Simulation summary

Calculations on lithium lead fluoride (LiPbF3) (Amm2, no. 38) with r2SCAN yield an incompressibility of 42 GPa.
Calculations on the (111) surface of gamma-VH2 (Fm-3m) with PBE yield a specific surface energy of 1.13 J/m^2.
Calculations on a 4H-SiC sample with 10^17.5 aluminum impurity atoms per cubic centimeter, grown at an anion share of 1 and a temperature of 1500 °C with VASP (PBEsol with hybrid band edges) yield a log10 hole carrier concentration (cm-3) of 15.56, a log₁₀(compensating charge density/cm⁻³) of 12.22 and a μ − μ_sat of -1.13 eV.
Calculations on a (02-21) slab of LaLuO3 (lanthanum lutetium oxide) (R3c, no. 161) with r2SCAN yield a specific surface energy of 1.38 J/m^2.
Calculations on calcium zirconium telluride (CaZrTe) (I4/mmm, no. 139) (spin-restricted) with r2SCAN+rVV10 yield a volume of 26.0 Å^3/atom.
With r2SCAN+rVV10, we obtain for CoCl2 (cobalt(II) chloride) (P-3m1, no. 164) a volume of 20.4 Å^3/atom. As measured, CoCl2 (R-3m) has a volume of 21.09 Å³/atom (diffraction).
With our DFT code (r2SCAN, Freysoldt), we obtain for the Sn dopant in Al26Ga20B2N48 under an applied strain of −1% a depth of the thermodynamic transition level ε(+/−) of -0.202 eV and a U parameter of the defect centre of 0.502 eV.
Calculations on Ag2RbAsS4 (I222, no. 23) with r2SCAN+rVV10 yield a ΔE_f of -0.46 eV/atom.
With our DFT code (PBEsol), we obtain for Al2O3: α-Al2O3 with 1 F and 2 O added, in charge state −1, structure 22eda2 a ΔE vs. initial structure of -0.16 eV.
Calculations on CaCN2 (calcium cyanamide) (R-3m, no. 166) with r2SCAN+rVV10 yield a ρ of 2.32 g/cm^3, an energy relative to the most stable decomposition products of -451 meV atom⁻¹ and a cohesive energy of the solid of 5.94 eV/atom. As measured, it has a density of 2.29 g/cm³ (trigonal, 293 K).
Calculations on GaN, doped with 10^15.5 cm⁻³ Mg, grown at 900 °C with anion share 1 and 10^0 bar of hydrogen, annealed at 900 °C with HSE (33% exact exchange) (remark: hydrogen from H2 or its compound with the anion, whichever gives it the lower chemical potential) yield an acceptor level above the valence band maximum of 0.461 eV.
Calculations on the Li-Sc-Ru compound LiSc2Ru (Fm-3m, no. 225) with r2SCAN+rVV10 yield a volume of 17.2 Å^3/atom.
Calculations on NbIO6 (R-3) with HSE06 yield a calculated E_g of 3.23 eV.
With r2SCAN, we obtain for LiSbO3 (Fddd) a net magnetic moment μ of 0.00 μB per atom.
With r2SCAN+rVV10, we obtain for a (130) slab of CrB-type vanadium monoboride a work function φ of 4.77 eV.
With r2SCAN+rVV10, we obtain for tetragonal barium peroxide (spin-restricted) a ρ of 5.74 g/cm^3 and a cohesive energy of the solid of 4.81 eV/atom. Experimentally, BaO2 (tetragonal, I4/mmm) has a density of 5.43 g/cm³.
With r2SCAN, we obtain for Zn5Mg2Ge4TeO18 (P3, no. 143) a calculated E_g of 3.06 eV.
With r2SCAN+rVV10, we obtain for a (331) slab of Ti-Au-Sn compound TiAuSn (F-43m, no. 216) a specific surface energy of 1.11 J/m^2.
With r2SCAN+rVV10, we obtain for a (0001) slab of gold thorium nitride (AuThN) (R-3m, no. 166) a specific surface energy of 0.85 J/m^2.
Calculations on 2H-molybdenum disulphide (P63/mmc, no. 194) with r2SCAN+D4 yield a net magnetic moment μ of 0.00 μB per atom.
With r2SCAN, we obtain for Ba2Ca2Hf2O9 (P21, no. 4) an area-averaged γ of the equilibrium crystal shape (ECS) of 0.73 J/m^2, a Wulff area ratio A_{hkl}/A_total for the dominant form of 51 %, a flatness of the equilibrium crystal habit of 1.88 and a ΔE_f (5 nm particle) of -3.096 eV/atom.
With r2SCAN, we obtain for KSiBO4 (P31c, no. 159) a volume of 11.6 Å^3/atom.
Calculations on MER-type SiO2 at 270 K and 1 bar (single-component Kr) with VASP (PBE-D3) yield an intracrystalline diffusion barrier of 6.91 RT and a log10 K_H (K_H in mmol/g/bar) of 1.15.
With PBEsol, we obtain for calcium cobalt oxide (CaCo2O4) (P21/m, no. 11) a volume of 10.5 Å^3/atom.